Calculated properties

| crystal | symmetry | theory | remark | result | experiment |
|---|---|---|---|---|---|
| FeTiO3 | P-31c | r2SCAN+U | - | mass density 4.71 g/cm^3; E_hull (compound itself excluded from the hull) 66 meV per atom | FeTiO3 (ilmenite, R-3): density 4.7 g/cm³ (from specific gravity) |
| RbLiAl2Se4 | Ima2 | HSEsol | - | magnetic moment 0.00 Bohr magnetons per atom | - |
| LiCuMn2N2 | Pm | r2SCAN | - | heat of formation -0.23 eV per atom | - |
| LaYS3 | Cmc21 | r2SCAN+rVV10 | - | heat of formation -2.38 eV per atom | - |
| CuGaSe2 | P-4m2 | r2SCAN | - | heat of formation -0.56 eV per atom | CuGaSe2 (I-42d): formation enthalpy -316.6 kJ/mol |
| Hg3F2 | Cmce | HSE06 | - | calculated min. direct gap 2.52 eV | - |
| LuW2B4 | Immm | r2SCAN | - | calculated band-gap energy 0.00 eV | - |
| Cs2AgRhCl6 | P-3m1 | HSE06 | - | calculated min. direct gap 2.84 eV | - |
| α-Rh2As | - | the RPA on formation and cohesion (on PBEsol's orbitals) | from grey As | random-phase-approximation (RPA) formation energy -0.45 eV per atom | - |
| Cs3BAs2 | C2/c | PBE | - | calculated min. direct gap 1.61 eV | - |
| NbV2B6 | P6/mmm | PBE | - | calculated band-gap energy 0.00 eV | - |
| AgLaPdO4 | C2/c | PBE | - | cell volume per atom 13.7 Å³/atom | - |
| Ga2AlS3Cl3 | Pc | PBE | - | heat of formation -1.04 eV per atom | - |
| BeTe | F-43m | r2SCAN | - | heat of formation -0.47 eV per atom | - |
| TlPrHgTe3 | Pnma | r2SCAN+rVV10 | - | cell volume per atom 33.7 Å³/atom | - |
| NaAgI2 | I41/amd | r2SCAN | - | heat of formation -0.86 eV per atom | - |
| MnFeGe | P4/nmm | r2SCAN | - | cell volume per atom 13.6 Å³/atom | - |
| 3R-ZrCl2 | R3m | diffusion Monte Carlo on cohesion (with LDA's fixed nodes) | - | atomisation energy per atom calculated with diffusion QMC 4.89 eV per atom | - |
| Te3Cl2 | P21/c | r2SCAN+rVV10 | - | calculated band-gap energy 1.50 eV | band gap 1.52 eV |
| LiFe2MoO6 | R3 | r2SCAN | - | mass density 5.08 g/cm^3; E_hull (compound itself excluded from the hull) 89 meV per atom; E_coh per atom 5.24 eV per atom | - |
| YFe7Al5 | Imm2 | r2SCAN | - | cell volume per atom 14.1 Å³/atom | - |
| half-Heusler NbCoSb | - | r2SCAN | - | heat of formation -0.20 eV per atom | - |
| RuB2 | Pnma | r2SCAN+rVV10 | - | heat of formation -0.20 eV per atom | - |
| CeNp3O8 | Cmmm | r2SCAN | - | heat of formation -3.70 eV per atom | - |
| RbCu2Cl3 | Cmcm | r2SCAN+rVV10 | - | mass density 3.75 g/cm^3; E_hull (compound itself excluded from the hull) 33 meV per atom; E_coh per atom 3.35 eV per atom | - |
| SrPt3Al2 | P6/mmm | the RPA on formation and cohesion (on PBEsol's orbitals) | - | random-phase-approximation (RPA) formation energy -1.06 eV per atom | - |
| Li3In2AlSn3 | P3m1 | r2SCAN | - | cell volume per atom 24.1 Å³/atom | - |
| K5CuSb2 | R-3m | HSEsol | - | calculated min. direct gap 1.60 eV; mass density 2.98 g/cm^3 | - |
| Li2SiF6 | P312 | HSE06 | - | calculated band-gap energy 10.92 eV | - |
| NaGd5S8 | I-4 | PBE | - | largest local moment 6.89 Bohr magnetons; μ_0M_s 0.27 T; magnetic energy difference ΔE = E_other − E_FM (lowest-energy other order) -5.9 meV per magnetic atom | - |
| MnI2 | I-42d | r2SCAN+U | - | mass density 4.08 g/cm^3; E_hull (compound itself excluded from the hull) 31 meV per atom | MnI2 (CdI2 type, P-3m1): density 5.01 g/cm³ (from X-ray lattice parameters, X-ray diffraction) |
| CsH | Ibam | r2SCAN | - | magnetic moment 0.00 Bohr magnetons per atom | - |